Calculated properties

According to r²SCANh, KMnO2 (C2/m, #12) has a largest atomic moment of 3.29 μB, a magnetisation of 0.00 T and a lead of parallel spins over the best other order of -50 meV per magnetic atom. At the r²SCAN+U level, CsCrVF5 (Imma, #74) (remark: the magnetic order is undecided) shows a magnetic moment of 0.38 μB/atom. According to GGA-PBE, Li3BeMnN4 (I-4) has a density of 2.71 g/cm³ and a cohesive energy of 4.17 eV/atom. According to r²SCAN, GdYbTh2Si8 (P6/mmm, #191) has a density of 7.22 g/cm³, a cohesive energy of 5.19 eV/atom and a states at Fermi level of 0.475 per eV per atom. At the r²SCANh level, GaAlP2 (R3m) shows a formation energy of -0.65 eV/atom. At the r²SCAN level, Tl2Cd2Te3 (P4_12_12, #92) shows a magnetic moment of 0.00 μB/atom. According to GGA-PBE, Zr3Pd (Pm-3n) has a volume of 20.6 Å³/atom. According to r²SCAN+rVV10, C28P20S9 (P3, #143) (spin-unpolarized) has a formation energy of 0.00 eV/atom. According to r²SCAN, Th3Al2 (P4/mbm, #127) has a density of 8.86 g/cm³, an energy above competing phases of 56 meV/atom, a cohesive energy of 5.25 eV/atom and a states at Fermi level of 1.41 per eV per atom. Experimentally, it has a density of 8.945 g/cm³ (X-ray density). According to r²SCAN, KLi(N3)2 (C2/c, #15) has an energy above competing phases of 38 meV/atom. According to r²SCAN, Rb2AgO2 (Immm, #71) has a formation energy of -0.88 eV/atom. According to r²SCAN, Li4CuCl5 (C2/m, #12) has a volume of 18.0 Å³/atom. At the spin-polarised G₀W₀@HSE06 level, cubic perovskite AgNiF3 (start: HSE06) shows a margin from the conduction edge up to the lowest empty d level by G0W0 from HSE06 of 3.43 eV. According to r²SCAN+U, NaV2F6 (P4/nbm) has a density of 3.31 g/cm³, an energy above competing phases of 27 meV/atom and a states at Fermi level of 0.15 per eV per atom. According to r²SCAN, YPdPb (P-62m, #189) has a magnetic moment of 0.00 μB/atom. According to HSE, LiNbO3-type ZnGeO3 (R3c) has a volume of 9.5 Å³/atom. According to r²SCAN, Fe2Co4BeAs (P4/mmm, #123) has a magnetic moment of 1.38 μB/atom. At the GGA-PBE level, MnFe4Si3 (Im-3m, #229) shows a magnetic moment of 0.38 μB/atom. When MnFe4Si3 (alloy, P63/mcm) is measured, the saturation moment per atom is 0.9523 μB (20 K, vibrating-sample magnetometry). According to r²SCAN, Co2PdInSe4 (P-42m, #111) has a formation energy of -0.34 eV/atom. According to r²SCAN, Rh6Si2B (P-62m, #189) has a magnetic moment of 0.00 μB/atom. At the r²SCAN level, Li2AuF5 (C2/m, #12) shows a formation energy of -2.15 eV/atom. According to r²SCAN+rVV10, MnFeTe2 (Pccm) has a magnetic moment of 0.00 μB/atom. According to r²SCAN, of the electrons alone, HgPdSe2 (C2/m, #12) has a refractive index of 3.618 and a birefringence of 0.701. At the the RPA on formation and cohesion (on PBE's orbitals) level, rock salt LaAs shows a formation energy by the RPA of -1.66 eV per atom. Experiment gives it a formation enthalpy of -73 kcal/mol (NaCl structure).